Simulation summary

crystal  space group  case  method  electron affinity χ [eV]  observed
β-Ga2O3  -  (1 0 0) surface, film 17.9 angstroms in thickness  DFT-LDA  5.17  electron affinity = 4 eV (single crystal, (100) face, photoemission spectroscopy)
ZnS  -  (110) film, about 10 Å thick, with selenium in place of the outermost sulfur  DFT (PBEsol)  3.58  -
tetragonal LaOCl  -  (1 0 0) surface, film 4.1 angstroms in thickness  WC  2.31  -
α-Sn  Fd-3m  (110) surface, 11.5 Å film, hydrogen-capped  DFT (PBEsol)  4.10  -
triclinic CuZn2As2O8  P-1  (0 0 1) surface, film 18.8 angstroms in thickness  r2SCAN+D3(BJ)  6.05  -
SnSb2Te4  -  sheet  HSE06 hybrid DFT  4.17  -
rhombohedral Bi2Te3  R-3m  sheet, 2 monolayers  PBE+D3(BJ)  4.40  Bi2Te3 (R-3m): electron affinity = 5.2 eV
InSe  -  sheet  DFT (PBE)  4.50  -
hexagonal K3P  P6_3/mmc  (0001) surface, film 15.2 angstroms in thickness  DFT (PBEsol)  1.87  -
monoclinic Cs6InAs3  P2_1/m  (0 1 0) surface, film 12.9 angstroms in thickness  DFT (PBE)  1.63  -
Hf2ZrS3Se3  -  neutral Zr on the Hf site (Zr_Hf) (next to 2 S and 4 Se) in a sheet, supercell of 27 atoms  PBE0@PBE  4.28  -
orthorhombic SnSi2Ge3  Pmn2_1  (1 0 0) surface, hydrogen-terminated film, 8.1 Å thick  HSE06 hybrid DFT  3.10  -